Crystal & Symmetry & observed & Theory & Remark & Calculated band gap [eV] \\
\hline
ordered Mg$_{0.125}$Zn$_{0.875}$O & Cm & - & DFT-HSE06 & - & 2.8 \\
PbSbO$_{2}$I & Cmcm & PbSbO2I (alloy, I4/mmm): band gap 2.48 eV (UV/Vis diffuse reflectance) & HSE06+D3 & - & 2.4 \\
CdSc$_{2}$S$_{4}$ & Fd-3m & optical gap 2.3 eV (spinel, optical absorption) & DFT-HSE06 & - & 2.0 \\
Dy$_{3}$MoO$_{7}$ & C222$_{1}$ & - & DFT-HSE06 & 4f levels left out & 1.3 \\
RbC$_{4}$O$_{3}$N$_{2}$H$_{4}$Cl & P2$_{1}$/c & - & DFT-HSE06 & - & 4.9 \\
Ge32Se31S & Pm-3m & - & DFT-HSE06 & - & 0.1 \\
Al$_{2}$S$_{3}$ & Cc & Al2S3 (α, P61): band gap 4.1 eV (300 K) & DFT-r2SCAN & - & 3.4 \\
SrAg$_{2}$Bi$_{2}$ & P4/nmm & - & HSE06 with spin-orbit coupling & - & 0.0 \\